{"compound": "RuLi3O4", "space_group": "P4122", "method": "HSE06", "calculated E_gap [eV]": 2.82}
{"compound": "CaB2S4", "space_group": "I-4", "method": "a fit to the RPA's screening (on r²SCAN's bands)", "inverse screening radius [Å⁻¹]": 1.31}
{"compound": "Zr2Si", "space_group": "I4/mcm", "method": "phonons alone in r²SCAN, at 300 K", "electron MFP at 300 K from r²SCAN [nm]": 9.9}
{"compound": "YbOBr", "space_group": "P4/nmm", "method": "r²SCAN", "calculated min. direct gap [eV]": 0.27}
{"compound": "Pt3CdO6", "space_group": "Cmmm", "method": "HSE06", "volume [Å^3/atom]": 11.6}
{"compound": "IrBa2O4", "space_group": "I4/mmm", "method": "r²SCAN+rVV10", "crystallographic density Dx [g/cm³]": 8.29, "energy above the lowest-energy combination of other phases [meV per atom]": 1, "cohesion energy [eV per atom]": 5.54, "N(EF) [per eV per atom]": 0.39}
{"compound": "RhSrF7", "space_group": "P21", "method": "r²SCAN", "ΔE for F2 release [eV per molecule]": 0.98, "first-stage gravimetric F2 release capacity [%]": 5.9}
{"compound": "TiRuBe", "space_group": "Pnma", "system": "no spin", "method": "r²SCAN", "crystallographic density Dx [g/cm³]": 6.84, "cohesion energy [eV per atom]": 5.30, "N(EF) [per eV per atom]": 0.499}
{"compound": "Pb2Cs2O3", "space_group": "I213", "method": "HSE06", "calculated min. direct gap [eV]": 2.51}
{"compound": "Li2Sr2BN3", "space_group": "P-6m2", "method": "r²SCAN", "net magnetization [μB per atom]": 0.00}
{"compound": "PaThC2", "space_group": "I41/amd", "method": "r²SCAN", "volume [Å^3/atom]": 17.9}
{"compound": "CdSiO3", "space_group": "C2/c", "method": "r²SCAN", "calculated min. direct gap [eV]": 3.50, "lab value": "CdSiO3 (P21/c): band gap 5.1 eV (powder, 10 K, synchrotron UV-VUV luminescence excitation edge)"}
{"compound": "beta-AgI", "space_group": "P63mc", "method": "HSEsol", "E_form [eV per atom]": -0.36, "lab value": "formation enthalpy -14.91 kcal/mol (iodargyrite, 298 K)"}
{"compound": "FeCl3", "space_group": "C2/c", "method": "r²SCAN+rVV10", "volume [Å^3/atom]": 24.8, "lab value": "FeCl3 (R-3): volume 23.04 Å³/atom (diffraction)"}
{"compound": "Sr2V2O7", "space_group": "C2/m", "method": "r²SCAN", "E_form [eV per atom]": -3.01}
{"compound": "ZrLi2Br4Cl2", "space_group": "C2/c", "method": "HSE06", "calculated min. direct gap [eV]": 4.14}